First-principles data

crystal  space group  case  expt.  theory  remark  result
Ir4GeSi  P4/mmm  -  -  DFT (PBEsol)  without LO-TO splitting  highest-frequency Γ mode without LO–TO splitting 380 cm-1
HfCa6Se2S6  Fm-3m  -  -  TPSS  -  formation energy per atom -2.10 eV/atom
2H-tungsten diselenide  -  -2% uniaxial strain parallel to [0001]  unstrained WSe2 (P63/mmc): volume 20.15 Å³/atom (diffraction)  rev-vdW-DF2  -  volume 20.2 Å³ per atom
WBaAs3  C2/m  -  -  r2SCAN+SOC  -  density of electronic states g(E) within roughly 0.2 eV on either side of the Fermi level 0.370 states/eV per atom
CsIS2O  Cm  -  -  DFT (PBEsol)  doubtful  ε(0) 11.4
In3AlAs4  R3m  +0.8% uniaxial strain along [11-20]  -  PET-OMat-S+D3(BJ) (machine-learned potential)  -  total energy per atom referenced to zero strain 0.356 meV/atom; longitudinal stress in uniaxial tension (+) or compression (−) 0.559 GPa
Al3In3P2Sb4  P3m1  at 3 GPa  -  optB88-vdW  -  volume 28.2 Å³ per atom
Pb2CdI6  P-31m  -1.5% biaxial strain in the (0001) plane  -  HSE06+D3  -  calculated minimum vertical band gap 3.405 eV; total energy per atom referenced to zero strain 2.107 meV/atom; average in-plane normal stress (+ tensile, − compressive) -0.520 GPa
CSi3  Pmmn  -  -  PET-OMAD-S (machine-learned potential)  -  volume 14.7 Å³ per atom
PdSrF6  Fm-3m  -  -  HSEsol  -  calculated E_gap 4.67 eV
strontium gallate  C2  -  -  r2SCAN+D3(BJ)  doubtful: it includes the strain energy of another functional's geometry  formation energy per atom -2.47 eV/atom
V3Mo  Fm-3m  -  -  rSCAN  -  density of electronic states g(E) within roughly 0.4 eV on either side of the Fermi level 1.369 states/eV per atom; alloy formation energy referenced to the Im-3m phases of molybdenum and vanadium -66.29 meV/atom